GaHfTiZn (I4̄m2, No. 119); HSE03+SOC; density of states within about 0.2 eV of the Fermi level 0.641 states/eV per atom; mean Fermi velocity 3.649 10⁵ m/s
CsPSSe₂ (Immm, No. 71), uniaxial [100] strain of +1.6%; HSE06; lattice constant a 7.656 Å; lattice constant b 9.609 Å; lattice constant c 9.877 Å; density 3.235 g/cm³; mean distance to the nearest neighbour 2.482 Å; shortest distance from S to its first shell of neighbours 2.140 Å
Ge3Si (C2/m); HSE06; theoretical smallest direct gap 1.134 eV
RuPtAgAl (F-43m); RPA@r2SCAN; formation energy -0.2 eV/atom
As₂La₂O₂PdZn (P4̄m2, No. 115), uniaxial [100] strain of -0.8%; PBEsol+DMFT; theoretical band gap 0.0 eV
Al₂AuPt₂Ru (P4̄m2, No. 115); PBEsol; density of states within about 0.2 eV of the Fermi level 0.648 states/eV per atom; elastic constant C11 168.2 GPa; elastic constant C12 171.0 GPa; elastic constant C13 159.3 GPa; elastic constant C33 196.0 GPa; elastic constant C44 45.66 GPa
HfN₃NbV (Cm, No. 8); r²SCAN; density 9.603 g/cm³; mean distance to the nearest neighbour 2.144 Å; lattice constant a 7.559 Å; lattice constant b 2.949 Å; lattice constant c 5.803 Å; β of the conventional cell 103.1 °
cubic CdTe, (110)-plane biaxial strain: -1%; PBEsol; volume 34 Å³/atom; vs observed: unstrained CdTe (F-43m): volume = 34.01 Å³/atom (diffraction)